First-principles data

## MoIr5Pt2 in R-3m, #166
r2SCAN results
magnetic moment per atom: 0.00 Bohr magnetons per atom

## SmYGe2 in P21/m, #11
r2SCAN results
volumetric mass density: 6.82 g/cm³
ΔE vs. competing phases: 1 meV/atom
D(EF): 0.48 per eV per atom

## ThP2O7 in P21, #4
r2SCAN results
volume per atom: 17.9 Å^3/atom

## MgGa5O8 in F-43m, #216, (111) facet
r2SCAN results
Ead (intact H2, r2SCAN): -0.15 eV

## CsSrRuIr3Si2As2 in Pmm2, #25
r2SCAN results
magnetic moment per atom: 0.00 Bohr magnetons per atom

## Mg2Cd8Be10Se15S5 in Pc, #7, (010) facet
r2SCAN+rVV10 results
VBM depth below vacuum: 6.20 eV

## RbTaTeO6 in P-31c, #163
HSE06 results
magnetic moment per atom: 0.00 Bohr magnetons per atom

## LiAuO2 in P42/mmc, #131, (001) facet
r2SCAN results
surface energy: 1.11 J m⁻²

## Nb10ZnAl4 in P42/mnm, #136
r2SCAN results
magnetic moment per atom: 0.00 Bohr magnetons per atom

## MgFe2O4 in Cmcm
r2SCAN results
volumetric mass density: 4.91 g/cm³
ΔE vs. competing phases: 114 meV/atom
cohesive energy (E_coh): 5.17 eV atom⁻¹
measured: MgFe2O4 (cubic, Fd-3m): density 4.5 g/cm³

## rhombohedral Bi2Te3 in R-3m
r2SCAN+rVV10 results
volumetric mass density: 7.59 g/cm³
cohesive energy (E_coh): 2.79 eV atom⁻¹
measured: density 7.86 g/cm³ (tetradymite structure, from X-ray cell), cohesive energy 2.34 eV per atom (heats of formation)

## Cu2Mn4TeSe6S in R-3m
r2SCAN results
volume per atom: 20.7 Å^3/atom

## NbSe2 in Pm
r2SCAN+rVV10 results
volume per atom: 27.1 Å^3/atom
measured: NbSe2 (P-6m2): volume 22.24 Å³/atom (diffraction)

## Zr6N5 in C2/m, #12
r2SCAN results
volumetric mass density: 7.06 g/cm³
ΔE vs. competing phases: 0 meV/atom
cohesive energy (E_coh): 7.08 eV atom⁻¹
D(EF): 0.38 per eV per atom

## Ba4Be4Ge19 in R3c, #161
r2SCAN results
magnetic moment per atom: 0.00 Bohr magnetons per atom

## Ni2RuSi3 in Pmm2, #25
r2SCAN results
remark: the magnetic order is undecided
highest magnetic moment on any atom: 0.21 μB
Js: 0.04 T
absolute DOS spin polarization at EF: 41 %
lowest energy among non-FM spin configurations, referenced to FM: 0.3 meV per magnetic atom

## NiCr2O7 in P21, #4, (001) facet, on: cation
r2SCAN+U results
E_ads(H2O) on a metal or metalloid ion: -1.02 eV
E_ads(NH3) on a metal or metalloid ion: -1.50 eV
cation-site adsorption energy of H2O relative to that of NH3: 0.48 eV

## CdZn3(NH2)2F6 in Pmn21, #31
HSE06 results
calculated bandgap: 4.69 eV

## FePd3 in I4/mmm, #139
r2SCAN results
volumetric mass density: 10.82 g/cm³
ΔE vs. competing phases: 6 meV/atom
cohesive energy (E_coh): 4.39 eV atom⁻¹
D(EF): 0.46 per eV per atom

## ZnBeTe2 in P-4m2, #115, (112) facet
r2SCAN results
VBM depth below vacuum: 5.45 eV

## Ba2CaO2Br2 in I4/mmm, #139
r2SCAN results
calculated bandgap: 3.65 eV

## Ni4O3 in P2/m, (001) surface
RPBE results
ΔE_H (RPBE): -0.27 eV
ΔE_OH* (RPBE): 0.71 eV
ΔE(*H) − ΔE(*OH) (GGA-RPBE): -0.98 eV

## Ti2BiN in Cmcm, #63
r2SCAN results
magnetic moment per atom: 0.00 Bohr magnetons per atom

## TlAg6Cu6Al11S24 in P1, #1
r2SCANh results
volume per atom: 20.1 Å^3/atom